Computed values

1. lithium metaplumbate(001) surface in C2/c, monoclinic: r2SCAN surface energy 0.70 J/m²
2. YRhO₃(101) surface in Pnma, orthorhombic: r2SCAN (remark: may be polar) surface energy 2.00 J/m²
3. Ta3MnRu4 in P4/mmm, (100) surface: r2SCAN (remark: on the TaMnRu2 side of (100), O next to Ta, H to Ru and Ta) barrier to splitting adsorbed H2O in r2SCAN 0.33 eV, transition-state energy for splitting H2O in r2SCAN -0.705 eV
4. Zr₆Co₂N(100) surface in C2/m, monoclinic: r2SCAN work function 3.83 eV
5. SrPd₂Ga₂(103) surface in P4/nmm, tetragonal: r2SCAN surface energy 0.93 J/m²
6. Ag₂BeSiS₄ in I-4, tetragonal: HSE06+D3 theoretical least direct gap 3.56 eV, density 4.31 g/cm³, energy above competing phases -11 meV/atom
7. defect stannite zinc gallium selenide(110) surface in I-42m, tetragonal: r2SCAN+rVV10 surface energy 0.73 J/m²
8. CsGdCdS₃ in Cmcm, orthorhombic: r2SCAN density 4.68 g/cm³, energy above competing phases 6 meV/atom, cohesive energy 4.11 eV/atom
9. K₂NaGaP₂(010) surface in Ibam, orthorhombic: r2SCAN+rVV10 ionization potential 2.20 eV
10. Pt₅InSi(112) surface in P4/mmm, tetragonal: r2SCAN work function 5.14 eV
11. yttrium fluoride in P-3c1, trigonal: r2SCAN+rVV10 density 5.34 g/cm³, energy above competing phases 21 meV/atom, cohesive energy 6.27 eV/atom [measured: YF3 (Pnma): cohesive energy 6.14 eV per atom (heats of formation); YF3 (orthorhombic, Pnma): density 5 g/cm³]
12. KCuTe(11-24) surface in P6₃/mmc, hexagonal: RPBE adsorption energy of C by RPBE 5.09 eV
13. LiCa₂FeN₂ in P4₂/mnm, tetragonal: r2SCAN net moment 0.00 μB per atom
14. SnTa₂O₆ in C2/c, monoclinic: HSE06 volume 13.0 Å³ per atom [measured: SnTa2O6 (Cc): volume 12.85 Å³/atom (diffraction)]
15. BaLaGaO₄(011) surface in P2₁2₁2₁, orthorhombic: r2SCAN+rVV10 (remark: about 0.7 eV more on a face of like energy) semilocal electron affinity 0.72 eV, semilocal ionisation energy 5.38 eV
16. spinel MnFe2O4 in Fd-3m, (100) surface: r2SCAN+U (remark: may be polar) surface energy 1.49 J/m²
17. RbTlSe₃ in Cmc2₁, orthorhombic: r2SCAN net moment 0.00 μB per atom
18. Ta₂Te(0001) surface in P-3m1, trigonal: r2SCAN+rVV10 work function 4.53 eV
19. Ti₃C in Immm, orthorhombic, dilute Be impurity: r2SCAN heat of solution of Be 1.36 eV, heat of solution of Be at saturation 1.73 eV, change of volume by one atom of Be -7.7 Å³
20. Bi₅Ir₂O₁₂(10-1) surface in C2/m, monoclinic: r2SCAN adsorption energy of H by r2SCAN -1.08 eV, adsorption energy of CH3 by r2SCAN 0.11 eV, adsorption energy of H less that of CH3 by r2SCAN -1.19 eV
21. Ti₁₁OsB₂₄ in R-3m, rhombohedral: r2SCAN bulk modulus 265 GPa
22. Sc₂O in P-3m1, trigonal, no spin: r2SCAN volume 15.6 Å³ per atom
23. Cu₂MnTe₂ in F-43m, cubic: r2SCAN energy of formation -0.25 eV per atom
24. TiO(SO4) in Pnma: r2SCAN+rVV10 net moment 0.00 μB per atom
25. ordered ZnGeSb₀.₅As₁.₅ in C2, monoclinic: r2SCAN+rVV10 bulk modulus 67 GPa
26. HfTi₂N₂ in Immm, orthorhombic: r2SCAN, for its lowest face surface energy 1.82 J/m², work function 3.23 eV
27. KBiTe₂ in R-3m, rhombohedral: r2SCAN+rVV10 bulk modulus 30 GPa
28. orthorhombic strontium zirconate in Pnma, orthorhombic: HSE06 theoretical least direct gap 5.36 eV, density 5.46 g/cm³, energy above competing phases -35 meV/atom [measured: density 5.48 g/cm³]
29. Nb12InSn3 in Pmmm, (112) surface: PBEsol surface energy 2.15 J/m²
30. C6O2N4F6 in P21/c, (10-1) surface: r2SCAN+rVV10 surface energy 0.12 J/m²
31. BaGaN in C2/m: HSE06 volume 23.8 Å³ per atom
32. Sc2TiO5 in Cmc21: HSE06 theoretical band gap 4.98 eV